Calculated properties

HfSiS [P4/nmm] / r²SCAN+rVV10 / volume 16.4 Å³/atom; vs expt.: volume = 16.52 Å³/atom (diffraction)
trigonal HfTa2C2Si [P-3m1], at 10 GPa / PBEsol / volume 12.7 Å³/atom
InGa4AlN6 [P3m1] / PBEsol / volume 11.9 Å³/atom
orthorhombic LiBiZr2O6 [Pmm2] / MACE-MPA-0+D3(BJ) (machine-learned potential) / volume 14.5 Å³/atom
Al2PSb [R3m], +1.6% biaxial strain in the (0001) plane / PBEsol / volume 25.2 Å³/atom
SiGe3 [P-4m2] / PBEsol / volume 22.0 Å³/atom
orthorhombic W2MoVS8 [Pmm2], +0.75% biaxial strain parallel to (010) / LDA / volume 16.8 Å³/atom
Co3NiSi4 [R3], at 1.5 GPa / r2SCAN / volume 10.6 Å³/atom